YTa3N6 (Ia-3, #206) / GGA-PBEsol / formation energy -1.28 eV per atom
pyrochlore gadolinium ruthenate, He interstitial / r²SCAN / single-atom helium binding energy in the host -1.17 eV / effective volume of one added helium atom 2.5 Å3 / He-induced change in net cell magnetic moment (one atom added) 0.00 μB
HfCuGe (Pnma, #62), (112) surface plane / r²SCAN / surface energy σ 1.71 J m-2
CaIrSn (Pnma, #62) / r2SCAN+rVV10 / cell volume per atom 21.5 Å^3/atom
AcVO3 (Imma, #74) / r2SCAN+U / formation energy -3.26 eV per atom
CuCd2GaSe4 (I-42m, #121), (102) surface plane / r2SCAN+rVV10 / surface energy σ 0.52 J m-2
CuAg24Sn7 (Imm2) / r²SCAN / shear modulus of elasticity 26 GPa / E 71 GPa
MnPt5Sn (P4/mmm, #123) / r²SCAN / calculated density 16.19 g/cm^3 / energy above the convex hull of competing phases 34 meV atom⁻¹ / cohesive energy per atom 5.44 eV per atom / total density of states (TDOS) at EF 0.51 per eV per atom
Pb5Te7 (C2/m), (101) surface / r2SCAN+rVV10 (remark: perhaps lowered by a distortion) / surface energy σ 0.20 J m-2
zinc metavanadate (C2/c, #15) / r2SCAN+U / calculated VBM–CBM gap 3.17 eV [expt.: ZnV2O6 (C2/m): band gap = 2.09 eV (powder, diffuse reflectance)]
LuGaN2 (Pna21, #33) / the study of doping limits (r2SCAN, against HSE06's band edges) / n-type doping limit below the conduction band minimum -0.14 eV / p-type pinning level E_pin − E_VBM 0.80 eV
Li2HgSnTe4 (I-42m), (101) surface / r2SCAN+rVV10 / surface energy σ 0.32 J m-2
TiTa6W5 (Immm, #71), (101) surface plane / r²SCAN / E_vac − EF 4.00 eV
Ti3InC2 (P63/mmc), dilute Mn solute / r²SCAN / ΔH_sol(Mn) 0.35 eV / Mn dissolution enthalpy under solute-saturated conditions 0.36 eV / Mn-induced volume change per dopant atom -2.5 Å3
Ca3Bi2Ge3O12 (Ia-3d, #230) / HSE / cell volume per atom 13.7 Å^3/atom
Ti2Mo4Si5 (Ibam) / r²SCAN / bulk modulus B 212 GPa
In16PbAs15 (I-43m, #217), no spin / r2SCAN+rVV10 / calculated density 5.74 g/cm^3 / cohesive energy per atom 3.15 eV per atom / total density of states (TDOS) at EF 0.208 per eV per atom
Gd3InSi (Cmmm), (311) surface / r²SCAN / E_vac − EF 3.23 eV
Sc4BS3 (Cmmm, #65) / r²SCAN / cell volume per atom 17.2 Å^3/atom
orthorhombic diruthenium trisilicide, N interstitial / r²SCAN / single-atom nitrogen binding energy in the host -2.23 eV / effective volume of one added nitrogen atom 9.2 Å3 / N-induced change in net cell magnetic moment (one atom added) 1 μB
Rb2SbBr5 (I4mm, #107) / r2SCAN+rVV10 / shear modulus of elasticity 7 GPa / E 19 GPa
RbAl2Ge2 (I4/mmm, #139) / r²SCAN / shear modulus of elasticity 17 GPa / E 44 GPa
BiInTe (Pnma, #62) / r2SCANh / formation energy -0.36 eV per atom
SrMg24Zn3Ni4O32 (I4/mmm, #139) / r2SCAN+U / shear modulus of elasticity 115 GPa / E 281 GPa
cubic pyrochlore yttrium digermanate / the study of doping limits (r2SCAN, against HSE06's band edges) / p-type pinning level E_pin − E_VBM 1.31 eV
MgCd2Se2S (Imm2, #44) / HSE / calculated VBM–CBM gap 2.24 eV
yttrium cyanamide (C2/m, #12), F interstitial / r²SCAN (remark: may include the filling of a band) / single-atom fluorine binding energy in the host 2.18 eV
Sr8As5Cl (I-4, #82) / G0W0@r2SCAN (with r2SCAN's spin-orbit coupling added) / minimum vertical band gap from one-shot GW with spin-orbit coupling 2.12 eV / lowest direct bandgap relative to the fundamental bandgap (one-shot GW with spin-orbit interaction) 0.00 eV
Al2S3 (R-3c), start: r²SCAN / G0W0@r2SCAN / minimum direct band gap Eg (G0W0 on r2SCAN) 4.19 eV / energy difference between the lowest direct and fundamental quasiparticle gaps (G₀W₀, r²SCAN starting point) 0.32 eV [expt.: Al2S3 (P61): band gap = 4.1 eV]
tribarium diarsenate (R-3m, #166) / r2SCAN+rVV10 / calculated density 5.67 g/cm^3 / energy above the convex hull of competing phases -184 meV atom⁻¹ / cohesive energy per atom 5.33 eV per atom [expt.: density = 5.6 g/cm³ (trigonal)]
AgCuHgSnTe4 (I-4, #82) / the study of doping limits (r2SCAN, against HSE06's band edges) / n-type doping limit below the conduction band minimum -0.20 eV / p-type pinning level E_pin − E_VBM 0.02 eV / lower of the two doping limits, each measured into the gap from its band edge -0.20 eV
Hg2GeTe4 (I-42m, #121) / r2SCAN+rVV10 / formation energy -0.11 eV per atom